Simulation summary

DFT (r2SCAN) predicts that Sr2CaMgCu4Sb4 (C2/m, #12) has a volume of 23.7 Å³/atom.
DFT (LDA) predicts that Ge2Ga2S5 (P-3m1) has a formation energy of -0.53 eV/atom.
DFT (PBEsol) predicts that V2FeCu5 (P-4m2, #115) has a volume of 11.7 Å³/atom.
MACE-MPA-0 (machine-learned potential) gives Fe6In2N (Fm-3m, #225) a lowest optical phonon at the zone centre (negative if imaginary) of 77.26 cm⁻¹.
rev-vdW-DF2 gives ordered Hf0.6Ti0.4Se1.8Te0.2 (P3m1, #156) a volume of 24.2 Å³/atom.
r2SCAN+rVV10 predicts that SnIn2Se4 (R-3m, #166) has a density of states within about 0.2 eV of the Fermi level of 0.075 states/eV per atom.
TASK predicts that SrO (P63/mmc, #194) ((11-20) biaxial strain, ε = +1%) has a median energy of the optical transitions of 10.57 eV.
DFT (PBEsol) predicts that Pt4TiSSe9 (P3m1) (remark: doubtful: it includes the strain energy of another functional's geometry) has a formation energy of -0.53 eV/atom.
hybrid DFT (HSE06) gives BaZrN2 (P4/nmm, #129) a volume of 18.1 Å³/atom.
hybrid DFT (HSE06) predicts that Cu2CdIn2Se5 (Cm, #8) has a volume of 25.7 Å³/atom.
DFT (PBEsol) gives Ni8N (P42/mnm, #136) a volume of 10.0 Å³/atom.
DFT (r2SCAN) gives HgGaF5 (Immm, #71) a volume of 14.7 Å³/atom.
PET-OMAD-S (machine-learned potential) gives ordered Ga0.75Al0.25P0.25Sb0.75 (R3m, #160) a bulk modulus of 53 GPa.
r2SCAN+rVV10 gives C22F14 (C2/m, #12) a volume of 11.8 Å³/atom. Measurements on it find a volume of 12.50 Å³/atom (diffraction).
MACE-MPA-0 (machine-learned potential) predicts that CoAu2Ni3Si6 (P4mm, #99) (remark: doubtful: it relaxed to a cell whose proportions differ from the given one's by over 8%; without LO-TO splitting) has a highest zone-center phonon of 350 cm-1.
DFT (r2SCAN) predicts that Cr8Co (I4/mmm, #139) ((001) biaxial strain, ε = +1.5%) (remark: doubtful) has a lattice constant a of 8.594 Å, a lattice constant c of 2.804 Å, a density of 7.615 g/cm³, a mean distance to the nearest neighbour of 2.455 Å, a shortest distance from Cr to its first shell of neighbours of 2.454 Å and a longest distance from Cr to its first shell of neighbours of 2.483 Å.
PET-MAD-S 1.6 (machine-learned potential) predicts that TiMoN2 (Pmm2) has a shear modulus (Hill average) of 193.0 GPa, a Young's modulus (Hill average) of 460.6 GPa, a Poisson's ratio (Hill average) of 0.193, a longitudinal speed of sound in a polycrystal of 8.360 km/s, a transverse speed of sound in a polycrystal of 5.154 km/s and an elastic Debye temperature of 790.5 K.
DFT (LDA) gives HfIr (P4/mmm, #123) (in the NbIr lattice) an elastic constant C13 of 293.9 GPa, an elastic constant C33 of 433.1 GPa, an elastic constant C44 of 77.60 GPa, a Poisson's ratio (Hill average) of 0.406, a longitudinal speed of sound in a polycrystal of 4.520 km/s and a transverse speed of sound in a polycrystal of 1.799 km/s.
DFT (r2SCAN) predicts that Cs2LaRuO6 (Fm-3m) has a density of 6.135 g/cm³, a mean distance to the nearest neighbour of 2.187 Å, a lattice constant a of 8.669 Å and a mean distance from the Cs site to its 12 nearest neighbours of 3.077 Å.
vdW-DF-cx predicts that Co3Ni (P-6m2, #187) (at p = 8 GPa) has a magnetic moment of 1.33 μB/atom.
DFT (PBEsol) predicts that Gd2Si2O7 (C2/m) has a lowest optical phonon at the zone centre (negative if imaginary) of 75.61 cm⁻¹.
hybrid DFT (HSE06) predicts that MnO (Cm, #8) (at p = 4 GPa) has a calculated band gap of 1.92 eV. As measured, MnO (Fm-3m) at ambient pressure has a band gap of 3.6 eV.
LDA (VWN) predicts that Kr (Fm-3m, #225) (remark: doubtful: it includes the strain energy of another functional's geometry) has an energy relative to the hcp structure of -4.11 meV/atom.
HSE06+D3(BJ) gives C2Br3N (P21/c, #14) (at p = 1.5 GPa) (remark: doubtful) a hole mass (harmonic mean over directions) of 2.149 m_e.